First-principles data

Mn5ZnGa4 (P4/mmm), +1.6% biaxial strain in the (001) plane by SevenNet-0 (machine-learned potential) => mean atomic volume 13.6 Å³/atom
Os2As2TeSe (P-1) by PET-OMat-S (machine-learned potential) => mean atomic volume 19.5 Å³/atom
VGaO4 (Cmcm) by r²SCAN => mean atomic volume 11.5 Å³/atom
RbLiZrF6 (P312) by r²SCANh => mean atomic volume 17.0 Å³/atom
Ni2YB2 (Fddd), uniaxially strained by +1% along [001] by PBEsol => mean atomic volume 12.0 Å³/atom
AuIn2SnBi (P3m1) by PBEsol => mean atomic volume 26.7 Å³/atom
GeO2 (Pa-3) by r²SCAN => mean atomic volume 8.6 Å³/atom; vs experiment: GeO2 (P42/mnm): volume 9.22 Å³/atom (diffraction)
TiBi2CaO6 (R3), P = 8 GPa by HSE06 => mean atomic volume 13.0 Å³/atom